formula	symmetry	method	cell volume per atom [Å^3/atom]	experiment
Na1 S2 Yb1	R-3m	RPBE	24	volume 22.07 Å³/atom (diffraction)
cubic SiAs2	-	revPBE	19	volume 18.21 Å³/atom (diffraction)
Ni3Sn-type LaAl3	P63/mmc	revPBE+D3	21	-
MgIn2S4	Imma	r2SCAN+rVV10	22	MgIn2S4 (Fd-3m): volume 21.80 Å³/atom (diffraction)
Ba1 S5 Sn2	Pccn	PBEsol	25	volume 25.21 Å³/atom (293 K, diffraction)
α-AlO(OH)	-	RPBE	8	volume 7.38 Å³/atom (diffraction)
Mo1 O7 Se1 Zn2	P21	revTPSS	14	volume 13.87 Å³/atom (293 K, diffraction)
w-InN	-	PET-MAD (a learned potential that was trained on r2SCAN), at its own relaxed structure and not DFT's	16	volume 15.39 Å³/atom (diffraction)